Q: What does QSGW with the vertex give for Ag2CdSiSe3S [Cm, No. 8]?
A: The Eg (QSGW with vertex corrections) is 1.93 eV and the minimum direct band gap from QSGW with vertex corrections is 2.04 eV.

Q: What does QSGW with the vertex give for pyrite-type GeN2?
A: The Eg (QSGW with vertex corrections) is 4.26 eV and the minimum direct band gap from QSGW with vertex corrections is 4.73 eV.

Q: What does QSGW with the vertex give for Ga2BiP [I-42d, No. 122]?
A: The Eg (QSGW with vertex corrections) is 0.47 eV and the minimum direct band gap from QSGW with vertex corrections is 0.47 eV.

Task: estimate the QSGW with the vertex result for CaLaGa3OS6 [P21, No. 4].
Answer: Eg (QSGW with vertex corrections) 4.79 eV and minimum direct band gap from QSGW with vertex corrections 4.79 eV

Task: estimate the QSGW with the vertex result for sulvanite-type Cu3TaSe4 [P-43m].
Answer: Eg (QSGW with vertex corrections) 2.62 eV and minimum direct band gap from QSGW with vertex corrections 3.11 eV
Experimentally, it has an optical gap of 2.35 eV (at an unstated temperature, by optical absorption).

Q: What does QSGW with the vertex give for β-TaON [P21/c]?
A: The Eg (QSGW with vertex corrections) is 3.49 eV and the minimum direct band gap from QSGW with vertex corrections is 3.74 eV.
In the lab, TaON (P21/c) shows a band gap of 2.37 eV (powder, optical) and a smallest direct gap of 2.67 eV (powder, optical).

Task: estimate the QSGW with the vertex result for Ca2AsI [R-3m, No. 166].
Answer: Eg (QSGW with vertex corrections) 2.84 eV and minimum direct band gap from QSGW with vertex corrections 3.20 eV

Q: What does QSGW with the vertex give for hexagonal gallium phosphide?
A: The Eg (QSGW with vertex corrections) is 2.37 eV and the minimum direct band gap from QSGW with vertex corrections is 2.37 eV.
Experiment gives GaP (wurtzite, P63mc) a band gap of 2.13 eV (nanostructure, 4 K).

Task: estimate the QSGW with the vertex result for BaBi2O6 [P-31m].
Answer: Eg (QSGW with vertex corrections) 3.73 eV and minimum direct band gap from QSGW with vertex corrections 3.78 eV
In experiments on BaBi2O6 (P-31m), the optical gap is 1.93 eV (diffuse reflectance) and the optical gap is 2.6 eV (diffuse reflectance).

Q: What does QSGW with the vertex give for Sc2HfO5 [Pnma, No. 62]?
A: The Eg (QSGW with vertex corrections) is 5.86 eV and the minimum direct band gap from QSGW with vertex corrections is 5.86 eV.

Task: estimate the QSGW with the vertex result for HfSnO4 [Cmmm, No. 65].
Answer: Eg (QSGW with vertex corrections) 5.37 eV and minimum direct band gap from QSGW with vertex corrections 5.37 eV

Q: What does QSGW with the vertex give for RuPSe [P21/c]?
A: The Eg (QSGW with vertex corrections) is 0.54 eV and the minimum direct band gap from QSGW with vertex corrections is 1.20 eV.